Computed values

| compound | space group | system | method | calculated smallest direct gap [eV] | experiment |
|---|---|---|---|---|---|
| Mg₂P₄SiSn | I-4 | (100)-oriented surface, 14.5 Å slab | TASK | 1.736 | - |
| Mo2SSe2Te | Cm | sheet, 2 layers | r2SCAN+D3(BJ) | 1.273 | - |
| MgCu2SiSe4 | I-42m | - | HSE06 hybrid DFT | 2.019 | - |
| Cs₂SnCl₆ (cesium tin(IV) chloride) | P-3m1 | - | vdW-DF2 | 2.658 | Cs2SnCl6 (Fm-3m): optical gap 4.89 eV (powder, diffuse reflectance) |
| Pb₄Se₂SnTe₃ | I4mm | (100)-oriented surface, 6.7 Å slab | r2SCAN meta-GGA | 0.689 | - |
| MgZn3O4 | Cmcm | (010) surface, 7.8 Å film | r2SCAN+rVV10 | 0.683 | Mg0.25Zn0.75O (alloy, wurtzite, P63mc): band gap 3.8 eV (film, 300 K, optical absorption) |
| Cs2TlCl5 | I4mm | (100) surface, 19.3 Å film | HSE06 hybrid DFT | 3.572 | - |
| Ag₂MgSiTe₄ | I-42m | (100)-oriented surface, 12.6 Å slab | HSE06 hybrid DFT | 1.402 | - |